Calculated properties

AlVSe<sub>4</sub> (C2, No. 5); PET-MAD-S 1.6 (machine-learned potential); volume 27.2 Å³/atom
NbTaSi2 (Pmm2), Ga substituting for Si (next to 2 Nb, 6 Si and 4 Ta), 25% Ga; r²SCAN; density of states within about 0.4 eV of the Fermi level 0.370 states/eV per atom
(100) ordered Ga<sub>0.5</sub>Al<sub>0.5</sub>As surface (Pmn2<sub>1</sub>, No. 31), film 8.1 angstroms in thickness; GGA-PBE; mean distance to the nearest neighbour 2.457 Å; distance between the film's outermost nuclei 6.532 Å; shortest distance between two atoms 2.434 Å
(110) Rb<sub>2</sub>Se<sub>3</sub> surface (Cmc2<sub>1</sub>, No. 36), film 18.7 angstroms in thickness; HSE06@PBE; ionization potential 4.53 eV
zinc-blende AlAs (F-43m); GFN1-xTB (tight binding); volume 21.7 Å³/atom [experimental value: volume = 22.67 Å³/atom (diffraction)]
2H-WTe<sub>2</sub>, nanosheet, 2-layer; LDA; ionization potential 4.86 eV
(11-20) ThCu<sub>2</sub> surface (P6/mmm, No. 191), film 10.8 angstroms in thickness; r²SCAN; work function 3.69 eV
Li<sub>4</sub>La<sub>4</sub>SiGe<sub>5</sub> (Cm, No. 8); PET-MAD-S 1.6 (machine-learned potential); bulk modulus 57 GPa